{"formula": "monoclinic Au₂AgAl", "sg": "#12", "case": "in the unit cell of Au₂AgZn", "xc": "DFT-PBEsol", "theoretical band gap [eV]": 0.0}
{"formula": "tetragonal SrMgSi", "sg": "#131", "xc": "vdW-DF3-opt1", "theoretical band gap [eV]": 0.0}
{"formula": "hexagonal Sr₄Ta₂O₉", "sg": "#176", "case": "in the unit cell of Ca₄Ta₂O₉", "xc": "DFT-r2SCAN", "lowest zone-center optical phonon frequency (negative if imaginary) [1/cm]": -43.09}
{"formula": "tetragonal BaAg₂Si₂", "sg": "#139", "case": "biaxial ε∥ = -2%, (110) plane", "xc": "DFT-PBEsol", "cell volume per atom [Å3/atom]": 20}
{"formula": "tetragonal NbZrTa₂Si₂", "sg": "#107", "xc": "DFT-HSE06", "B0 [GPa]": 184}
{"formula": "trigonal ZrNbCGe", "sg": "#164", "xc": "SG4", "enthalpy of formation [eV atom⁻¹]": -0.8}
{"formula": "monoclinic Pb₂CdS₂Se", "sg": "#8", "case": "(001) in-plane biaxial strain of +3%, no out-of-plane cell relaxation", "xc": "DFT-r2SCAN", "remark": "without LO-TO splitting", "ω_max(Γ) [1/cm]": 256}
{"formula": "ReO3-type CaZrF₆", "xc": "DFT (LDA)", "enthalpy of formation [eV atom⁻¹]": -4.0}
{"formula": "CsKPdBr4", "sg": "I-4m2", "xc": "r2SCAN-L", "cell volume per atom [Å3/atom]": 38}
{"formula": "chalcopyrite AgAlS₂", "observed": "band gap = 3.13 eV (single crystal, room-temperature gap)", "xc": "MS2", "theoretical band gap [eV]": 2.3}
{"formula": "Sr2SeTe", "sg": "R3m", "xc": "DFT-r2SCAN", "remark": "without LO-TO splitting", "ω_max(Γ) [1/cm]": 164}
{"formula": "monoclinic CsRb₂K₂H₅", "sg": "#12", "xc": "DFT-HSE06", "remark": "doubtful", "conduction-band effective mass [m0]": 0.53}